DFT results

Al2 Ga1 O6 Sc1 (space group Cm) (1/1 superlattice) was studied in PBEsol, where its average volume per atom equals 10.6 Å^3/atom. As1 Nb1 P1 Ta1 (space group Imm2) (1/1 superlattice) was studied in rSCAN, where its enthalpy of formation equals -0.92 eV per atom. S2 Se2 Sn1 Zr1 (space group C2) (1/1 superlattice) was studied in PBE, where its mean Zr–neighbor distance (4 nearest neighbors) equals 2.496 Å and its mean Sn–neighbor distance (4 nearest neighbors) equals 2.501 Å. Within PBE, Ge4 Hf1 Ti2 Zr1 (space group Pmm2) (1/1 superlattice) is found to have an average volume per atom of 17.9 Å^3/atom. Within rev-vdW-DF2, a sheet of WSeTe (two layers, turned 180°, Se over a hollow) (remark: doubtful) is found to have an ionisation energy of 4.30 eV. A 2D form of Mo1 Te2 (bilayer, 0° twist, Te atop Te) was studied in optB86b-vdW, where its electron affinity equals 3.96 eV. Within r2SCAN, Li1 Na1 Nb1 O6 Ta1 (space group R3) (1/1 superlattice) is found to have an enthalpy of formation of -2.87 eV per atom. Cr1 N2 W1 (space group Pmma) was studied in PBE (remark: doubtful), where its average volume per atom equals 9.3 Å^3/atom. Within LDA, a 2D form of Sb2 Se1 Te2 (remark: doubtful) is found to have an ionisation energy of 4.97 eV. SiGeC6 (space group P-4m2) (1 + 1 superlattice) was studied in PET-MAD-S 1.6 (machine-learned potential), where its average volume per atom equals 8.3 Å^3/atom. Li1 S1 Sc1 Se1 (space group P-6m2) (3/3 superlattice) was studied in PBEsol (remark: doubtful: differences from other cells or methods may come from unequal k-meshes, smearings or other settings), where its effective mass of electrons equals 1.02 m_0. NaInI4 (space group P3m1) was studied in PBE+D3(BJ), where its average volume per atom equals 34.7 Å^3/atom. Experiment gives NaInI4 (P21/c) a volume of 42.34 Å³/atom (diffraction). Within MACE-MPA-0 (machine-learned potential), FeWSi2 (space group Amm2) is found to have an enthalpy of formation of -0.07 eV per atom. Within r2SCAN, Hg1 N2 Si1 (space group P3m1) (remark: doubtful: it includes the strain energy of another functional's geometry) is found to have an enthalpy of formation of 0.20 eV per atom. Within PBE, Cd2 Hg1 S2 Se2 Zn1 (space group P3m1) (3/3 superlattice) is found to have a density of 5.567 g cm⁻³, a mean distance to the closest neighbouring atom of 2.527 Å, a lattice parameter along the a axis of 4.214 Å, a unit-cell parameter c of 41.49 Å, a mean Hg–neighbor distance (4 nearest neighbors) of 2.643 Å and a mean Zn–neighbor distance (4 nearest neighbors) of 2.499 Å. Within GW (G0W0 from PBE), La1 O3 Y1 (space group P3m1) (1/1 superlattice) is found to have a calculated band gap Eg of 5.87 eV. A sheet of CoO2 (two layers, parallel, O over O) was studied in r2SCAN+D3(BJ), where its lattice parameter along the a axis equals 2.778 Å, its mean distance to the closest neighbouring atom equals 1.856 Å, its thickness between the outermost atoms equals 6.573 Å and its center-to-center interlayer distance equals 4.703 Å. Co1 Ge4 Ni1 (space group P4/mmm) was studied in revPBE (remark: doubtful: it includes the strain energy of another functional's geometry), where its enthalpy of formation equals -0.14 eV per atom. Mg3Sb2As2P2 (space group Cmm2) (1 + 1 superlattice) was studied in r2SCAN, where its average volume per atom equals 26.7 Å^3/atom. Mn2 Ni3 Pt3 (space group Pmmm) was studied in WC, where its calculated band gap Eg equals 0.00 eV. Within PBEsol, ordered Cd₀.₅Zn₀.₅S (space group P-4m2) is found to have an average volume per atom of 22.1 Å^3/atom. Within PBEsol, K2Cu2MnCdS4 (space group P-4m2) (2 + 2 superlattice) is found to have an average volume per atom of 20.6 Å^3/atom. Within TPSS, Fe2CoNiB4 (space group Pm) (1 + 1 superlattice) is found to have a DOS within ~0.4 eV of EF of 0.535 states/eV per atom and a largest atomic spin magnetic moment of 0.957 μ_B. A 2D form of ordered In₀.₅Ga₀.₅Se was studied in HSE06, where its calculated band gap Eg equals 2.45 eV. A 2D form of O2 Sn1 was studied in PBE+D3(BJ), where its enthalpy of formation equals -1.48 eV per atom. Within PW91, Mo1 Nb1 Ni6 (space group Pmm2) (1/1 superlattice) is found to have an enthalpy of formation of -0.22 eV per atom. L10 NiPd (space group P4/mmm) (1/1 superlattice) was studied in PBEsol, where its enthalpy of formation equals 0.04 eV per atom. In1 Zr1 (space group Pnma) was studied in PBEsol, where its DOS within ~0.4 eV of EF equals 0.733 states/eV per atom. Within PET-MAD-S 1.6 (machine-learned potential), InBPSb (space group P3m1) is found to have a K0 of 77 GPa. Ba2Ag2BiAs (space group P-6m2) (1 + 1 superlattice) was studied in PET-MAD-S 1.6 (machine-learned potential), where its enthalpy of formation equals -0.86 eV per atom. Ta1 W1 Zr1 (space group Imma) was studied in PET-OMAD-S (machine-learned potential), where its shear modulus (VRH average) equals 55.20 GPa, its Young's modulus (Voigt–Reuss–Hill average) equals 149.9 GPa and its highest zone-center phonon frequency of the computed cell equals 348.5 cm⁻¹. Within PET-OMAD-S (machine-learned potential), Ti2TaVMo2 (space group Imm2) (1 + 1 superlattice) is found to have a K0 of 171 GPa.